DFT results

According to PBE0, zinc-blende InAs in F-43m has a calculated energy band gap of 0.9 eV. Measurements on it find a band gap of 0.36 eV (zinc blende). At the SCAN level, cubic lanthanum dihydride shows a unit-cell edge length a of 5.656 angstrom. Experimentally, it has a = 5.667 Å (fluorite, X-ray diffraction). According to LDA, fergusonite lanthanum orthoniobate has a heat of formation of -3.5 eV/atom. According to PBE0, GdPt2 in Fd-3m has an average volume per atom of 19 A^3/atom. When GdPt2 (Fd-3m) is measured, the volume is 18.54 Å³/atom (diffraction). According to PBEsol, double perovskite strontium aluminum niobate has an average volume per atom of 12 A^3/atom. At the B3LYP level, PrLuSe3 in Cmcm (on the r2SCAN+rVV10 structure) (remark: 4f levels left out) shows a calculated minimum direct energy gap of 2.06 eV. According to B3LYP, the Au-Ga compound AuGa2 in Fm-3m has an isotropic shear modulus of 15.4 GPa, an orientation-averaged Young's modulus of 42.1 GPa, a polycrystalline Poisson's ratio ν of 0.368, an elastic tensor component C11 of 66.6 GPa, an elastic tensor component C12 of 46.4 GPa and an elastic tensor component C13 of 46.4 GPa. At the PBEsol level, niobium iron antimonide (NbFeSb) in F-43m shows a Nb spin moment of 0.00 μB and a Fe spin moment of 0.00 μB. At the G0W0@r²SCAN level, rocksalt barium monoselenide in Fm-3m (on the r2SCAN+rVV10 structure) shows a calculated energy band gap of 3.6 eV. When BaSe (Fm-3m) is measured, the band gap is 3.42 eV (NaCl type, single crystal, 2 K, indirect, X conduction band to Gamma valence band). According to RPBE, löllingite-type ruthenium diarsenide has a calculated minimum direct energy gap of 0.77 eV. According to rVV10, Hg3Se2Br2 in C2/m has a heat of formation of -0.3 eV/atom. According to HSE06, Pd2ZrIn in Fm-3m has an average volume per atom of 18 A^3/atom. At the vdW-DF2 level, alpha-Zn3P2 in P42/nmc shows a heat of formation of -0.2 eV/atom. Experiment gives Zn3P2 (P42/nmc) a formation enthalpy of -159 kJ/mol (tetragonal, 298 K). At the r²SCAN0 level, CsSbS2 in P21/c shows an average volume per atom of 34 A^3/atom. Measurements on CsSbS2 (P21/c) find a volume of 32.64 Å³/atom (diffraction). At the B3LYP level, barium pentatitanate (BaTi5O11) in P21/c shows a static dielectric constant ε0 of 60. When it is measured, the static permittivity is 42 (ceramic, microwave frequency, sintered at 1120 C). According to BLYP, red bronze Mo3KO9 in C2/m (remark: it relaxed far from the starting structure) has an average volume per atom of 16 A^3/atom. Measurements on it find a volume of 13.59 Å³/atom (diffraction).